First-principles data

L12 TiAl3 (Pm-3m) by PBEsol => second-order elastic constant C44 83.08 GPa, ν (Hill average) 0.230, speed of sound (longitudinal, polycrystalline) 7.820 km s⁻¹, transverse wave speed c_T in a polycrystalline solid 4.632 km s⁻¹, θ_D^el 613.5 K [experimental value: TiAl3 (I4/mmm): Poisson's ratio 0.196 (ultrasonic pulse echo), Debye temperature 681 K (single crystal, 295 K, from elastic constants, ultrasonic velocities)]
FeHf6TeS (P-6) by PET-OMat-S (machine-learned potential) => second-order elastic constant C44 71.21 GPa, ν (Hill average) 0.304, speed of sound (longitudinal, polycrystalline) 3.918 km s⁻¹, transverse wave speed c_T in a polycrystalline solid 2.080 km s⁻¹, θ_D^el 258.2 K
Pt (Fm-3m) by PBEsol => second-order elastic constant C44 84.53 GPa, ν (Hill average) 0.388, speed of sound (longitudinal, polycrystalline) 4.226 km s⁻¹, transverse wave speed c_T in a polycrystalline solid 1.808 km s⁻¹, θ_D^el 246.8 K [experimental value: C44 76.5 GPa (fcc), Poisson's ratio 0.38 (polycrystal, 295 K), longitudinal speed of sound 3.96 km/s (298 K), transverse speed of sound 1730 m/s (293 K), Debye temperature 229 K (calorimetric, low-temperature limit)]
AlGa2P2Sb (P3m1) by SevenNet-0 (machine-learned potential) => second-order elastic constant C44 20.54 GPa, ν (Hill average) 0.335, empirically estimated Vickers hardness 3.649 GPa, speed of sound (longitudinal, polycrystalline) 4.830 km s⁻¹, transverse wave speed c_T in a polycrystalline solid 2.406 km s⁻¹, θ_D^el 281.8 K
Mn (elemental manganese) (Fm-3m) by PBE => second-order elastic constant C44 169.1 GPa
Pd (palladium) (Fm-3m) by PBEsol => second-order elastic constant C44 84.07 GPa [experimental value: C44 71.73 GPa (fcc, single crystal, 300 K, adiabatic)]
Heusler LiPd2Ge (Fm-3m) by PBEsol => second-order elastic constant C44 75.14 GPa, ν (Hill average) 0.414
PbMg2PBr3 (P4/mmm) by PET-OMAD-S (machine-learned potential) => second-order elastic constant C44 15.72 GPa